1. Rh [R-3m, rhombohedral]: PBEsol volume 13.5 Å³/atom; vs measured: Rh (Fm-3m): volume 13.75 Å³/atom (diffraction)
2. ScBiS2 [C2/c, monoclinic], -1.6% uniaxial strain parallel to [010]: HSE06 volume 24.4 Å³/atom
3. SnSiO4 [C222_1, orthorhombic]: LAK volume 16.3 Å³/atom
4. La2AsTe [P4/mmm, tetragonal]: PET-OMAD-S (machine-learned potential) incompressibility 67 GPa
5. Sc2ZnSnO6 [R3], +1% uniaxial strain along [0001]: G0W0+BSE index of refraction at 589 nm (excitons included) 2.115
6. FeCd2Ag [P4/mmm, tetragonal]: HSE06 (remark: doubtful) VRH shear modulus G 35.32 GPa, VRH-averaged elastic modulus E 91.89 GPa, Poisson's ratio (Hill) 0.301, longitudinal acoustic velocity (polycrystalline average) 3.743 km s⁻¹, polycrystalline shear wave velocity 1.997 km s⁻¹, Θ_D (elastic) 252.4 K
7. Ta2CTe2 [R-3m, rhombohedral]: LDA volume 19.2 Å³/atom
8. PbCd3SeTe3 [Pmm2]: PBEsol electron effective mass m* 0.25 m_0